DFT results

With GGA-PBEsol, we obtain for fergusonite LuNbO4 [C2/c] (-1% biaxial strain in the (001) plane) a computed E$_{gap}$ of 3.47 eV.
Calculations on IBrCl2 [P-1] (at 2 GPa) with r²SCAN+D4 yield a computed E$_{gap}$ of 1.52 eV.
Calculations on Li2CuPS4 [I-4] with HSE yield a density ρ of 2.612 g/cm3, a ⟨d$_{NN}$⟩ of 2.187 Å, a lattice parameter a of 5.516 Å, a lattice parameter c of 9.890 Å and an average distance from Li to its 4 nearest neighbors of 2.455 Å.
Calculations on MgGeS$_{2}$ [P6$_{3}$mc] (on the lattice of MgSnS2) with rVV10 (remark: without LO-TO splitting) yield a highest Γ-point phonon frequency of 337 1/cm.
With GGA-PBEsol, we obtain for Ca$_{5}$TeSe$_{4}$ [Immm] (remark: without LO-TO splitting) a highest Γ-point phonon frequency of 239 1/cm.
Calculations on yttrium oxyorthogermanate [Cmc2$_{1}$] (+1% biaxial strain in the (001) plane) with r²SCAN yield a computed minimum vertical band gap of 2.969 eV.
Calculations on Ba$_{2}$AgAuSb$_{2}$ [Pc] with HSE yield a computed E$_{gap}$ of 0.34 eV.
With DFT-LDA, we obtain for Zr$_{3}$Ti$_{3}$Ge$_{2}$As [P$\bar{6}$2m] (+1% biaxial strain in the (0001) plane) a density of states within about 0.2 eV of the Fermi energy of 0.391 states/eV per atom.
With BEEF-vdW, we obtain for BaTeF$_{6}$ [Fm$\bar{3}$m] a computed E$_{gap}$ of 4.45 eV.
With M11-L, we obtain for PtPd2 [P-3m1] (+3% biaxial strain in the (0001) plane) a density of states within about 0.2 eV of the Fermi energy of 1.555 states/eV per atom and an average Fermi velocity of 2.915 10⁵ m/s.
With SevenNet-0 (machine-learned potential), we obtain for Hf$_{3}$TiN [Pm$\bar{3}$m] a wavenumber of the lowest-lying optical phonon at the Brillouin zone centre (negative if imaginary) of 70.13 1/cm.
In experiments on ScVO4 (I41/amd) at ambient pressure, the optical gap is 3.49 eV (77 K, lowest band of the luminescence excitation spectrum). Calculations on ScVO4 [P2/c] (at 12 GPa) with r²SCAN yield a computed minimum vertical band gap of 2.458 eV.